Formula & Space group & Case & Functional & Remark & Magnetic moment [Bohr magnetons per atom] & experiment \\
\hline
anti-ThCr2Si2-type BiEr2O2 & - & at 2.5 GPa & OFR2 & - & 1.14 & - \\
rhombohedral Fe17La2 & No. 166 & - & r2SCAN & - & 2.20 & - \\
FeNi2B & Pnma & - & TM & - & 0.72 & - \\
tetragonal BiLaO2Sm & No. 123 & - & PBEsol & - & 1.06 & - \\
rhombohedral CrN5Ti3V & No. 160 & +2% biaxial strain in the (0001) plane, other dimensions held & PBEsol & - & 0.21 & - \\
hexagonal AlC2Cr2Hf & No. 194 & - & r2SCAN & - & 0.66 & - \\
rhombohedral Cr3O8Zn3 & No. 166 & spins parallel & r2SCAN & - & 0.57 & - \\
cubic MnNbO6Sr2 & No. 225 & started as Fm-3m & LAK & - & 0.40 & - \\
VPd3 & Pm-3m & +1.5% uniaxial strain along [001] & r2SCAN & doubtful: the cells may be in different spin or electronic states, so their differences needn't come from the stated change & 0.35 & - \\
PdMn & P4/mmm & - & MS2 & - & 0.00 & - \\
monoclinic Cr2N4TiV & No. 10 & - & HSE06 & doubtful & 0.45 & - \\
tetragonal CrO10Si4Zn & No. 130 & - & HSE06 & - & 0.25 & - \\
trigonal Eu2N2O2Si & No. 164 & at 2 GPa & PBEsol+U+SOC & - & 1.70 & - \\
orthorhombic B4Fe2Mn & No. 71 & - & r2SCAN+rVV10 & - & 0.85 & - \\
orthorhombic CaMg2MnSe4 & No. 69 & - & MN15 & - & 0.00 & - \\
stannite-type CuMn2InSe4 & I-42m & +1% uniaxial strain along [110], other dimensions held & vdW-DF-C09 & - & 0.00 & - \\
Hf4VS8Te2 & P3m1 & - & optB86b-vdW & - & 0.08 & - \\
LaTi2FeO6 & R3 & - & rSCAN & - & 0.30 & - \\
tetragonal Co4FeIn5 & No. 123 & - & TM & doubtful & 0.43 & - \\
tetragonal Fe2O9RuSr3 & No. 123 & - & vdW-DF-cx & - & 0.50 & - \\
tetragonal FeNi4Pd3 & No. 139 & - & HSE06 & - & 0.95 & - \\
NiFe & Pm-3m & - & PBEsol & - & 1.70 & Fe0.5Ni0.5 (alloy, Fm-3m): saturation moment per atom = 1.65 μB (magnetisation) \\
tetragonal Co5Si3U & No. 123 & +1.5% biaxial strain in the (001) plane & HSE06 & - & 0.81 & - \\
trigonal F9NiTi2 & No. 164 & - & HSE06 & - & 0.25 & - \\